First-principles data

## SnCSi6 (space group Pmm2)
DFT-HSE06 results
cell volume per atom: 18.4 Å3/atom

## Al4S4TeSe (space group Cm)
HSEsol results
theoretical E_g: 1.57 eV

## ZrAlN2 (space group I41/amd), on the lattice of NbAlN2
DFT-r2SCAN results
basal-plane resistivity due to electron-phonon scattering at 300 K: 11.17 μΩ-cm
300 K lattice-scattering resistivity along c: 33.03 μΩ-cm
e-ph coupling constant: 0.411
mean free path of electrons at 300 K: 10.24 nm

## L12 TiRh3
SCAN results
electronic density of states near the Fermi level (within about 0.2 eV): 0.835 states/eV per atom
average band velocity magnitude at E_F: 4.288 10⁵ m/s

## ScInW2O8 (space group P-3m1)
v2-sregTM results
remark: doubtful
directional harmonic mean hole mass ⟨1/m_h*⟩⁻¹: 3.203 m₀

## Ba2VSbO6 (space group Fm-3m)
DFT-PBEsol results
softest optical mode frequency at q = 0 (negative if unstable): 116.9 cm^-1

## HgBe3S3Se (space group R3m)
AM05 results
theoretical min. direct gap: 1.292 eV

## CrAs2 (space group Pnnm)
SevenNet-0 (machine-learned potential) results
remark: not the ground state; doubtful: it relaxed to a cell whose proportions differ from the given one's by over 8%
bulk modulus B_0: 127 GPa

## ScIn3AlN5 (space group R3m)
DFT-PBEsol results
Debye temperature from elastic constants: 425.2 K

## KRbLaYTe4 (space group P2/m), (001) plane strained biaxially by +0.8%
r²SCAN+SOC results
cell volume per atom: 39.1 Å3/atom

## SrIrCuZn (space group R3m)
DFT-HSE06 results
heat of formation: -0.21 eV/atom

## VPd (space group P2/m)
DFT-r2SCAN results
remark: doubtful: the result may have an error that comes from the set-up or the analysis
mean first-shell distance ⟨R⟩ for the Pd site: 2.754 Å

## Ba2HfSe4 (space group I4/mmm)
r²SCAN+SOC results
cell volume per atom: 31.2 Å3/atom

## CsYHgBr6 (space group P312)
DFT-PBEsol results
elastic stiffness c33: 10.62 GPa
elastic stiffness c44: 4.31 GPa
polycrystalline Poisson's ratio ν (Hill average): 0.373
longitudinal sound speed in the polycrystalline material: 1.965 km/s
v_t (polycrystal): 0.884 km/s
Debye temperature from elastic constants: 86.79 K

## LaPdGaSi (space group R3m)
DFT-r2SCAN results
cell volume per atom: 20.7 Å3/atom

## chalcopyrite-ordered Ga2AsSb
DFT-PBEsol results
cell volume per atom: 25.4 Å3/atom

## Ti2Pd3Ag (space group P4mm)
MACE-MPA-0 (machine-learned potential) results
softest optical mode frequency at q = 0 (negative if unstable): 84.04 cm^-1

## TaW (space group Cmme)
DFT-r2SCAN results
cell volume per atom: 16.9 Å3/atom

## BaSrYAsO6 (space group F-43m)
DFT-PBEsol results
remark: doubtful
directional harmonic mean hole mass ⟨1/m_h*⟩⁻¹: 1.348 m₀

## CsVOCl4 (space group C2)
DFT-PBEsol results
bulk modulus B_0: 8 GPa

## ilmenite-type zinc metasilicate (space group R-3), pressurized to 2.5 GPa
HISS results
theoretical min. direct gap: 7.566 eV

## Mg2CdZn3O6 (space group P3m1), +1.6% biaxial strain in the (10-10) plane, other dimensions held
DFT-r2SCAN results
energy difference ΔE with respect to the unstrained lattice: 6.375 meV per atom
⟨σ_∥⟩ (tension positive): 6.082 GPa

## CsCl-type cobalt monosilicide (space group Pm-3m), uniaxial [001] strain of +1%
DFT-PBEsol results
remark: without LO-TO splitting
top zone-centre optical mode: 289 cm^-1
measured: unstrained CoSi (P213): highest zone-centre phonon = 420 cm⁻¹ (single crystal, infrared reflectivity)

## Sn2HfSiO8 (space group C2/m)
DFT-PBEsol results
v_t (polycrystal): 3.871 km/s
Debye temperature from elastic constants: 577.1 K

## Hf3TaPd2 (space group P4mm)
DFT-PBEsol results
cell volume per atom: 18.4 Å3/atom

## tetragonal Heusler FeRh2Sn
SevenNet-0 (machine-learned potential) results
remark: not the ground state
highest Γ-point phonon frequency of the simulation cell: 198.2 cm^-1

## GdSiO (space group C2/m), -1% uniaxial strain along [11-20]
DFT-r2SCAN results
highest Γ-point phonon frequency of the simulation cell: 502.8 cm^-1
maximum spin magnetic moment on a single atom: 6.903 μB
energy difference ΔE with respect to the unstrained lattice: 0.950 meV per atom
axial stress under uniaxial loading (tensile positive): -1.710 GPa

## B5As2P3 (space group R3m)
GFN1-xTB (tight binding) results
elastic stiffness c44: 120.4 GPa
polycrystalline Poisson's ratio ν (Hill average): 0.176
calculated Vickers hardness (empirical relation): 20.04 GPa
longitudinal sound speed in the polycrystalline material: 9.219 km/s
v_t (polycrystal): 5.778 km/s
Debye temperature from elastic constants: 818.5 K

## InGa4As5 (space group R3m)
DD-PBE0+SOC results
theoretical min. direct gap: 0.271 eV
measured: Ga0.8In0.2As (alloy, F-43m): band gap = 1.13 eV (film, 300 K, direct, epitaxial single crystal on (100) GaAs, n = 1e17 to 1e18 cm-3, electroreflectance)

## SrRuHgH6 (space group R3m)
OFR2 results
cell volume per atom: 11.1 Å3/atom

## Ca2BiSbO6 (space group C2/m), on the lattice of Ca2InSbO6
Hartree-Fock+SOC results
remark: without LO-TO splitting
top zone-centre optical mode: 893 cm^-1

## NaYSeTe (space group I2_12_12_1), (001) plane strained biaxially by -0.8%
DFT-PBEsol results
remark: doubtful: it relaxed to a cell whose proportions differ from the given one's by over 8%
static relative permittivity: 12.4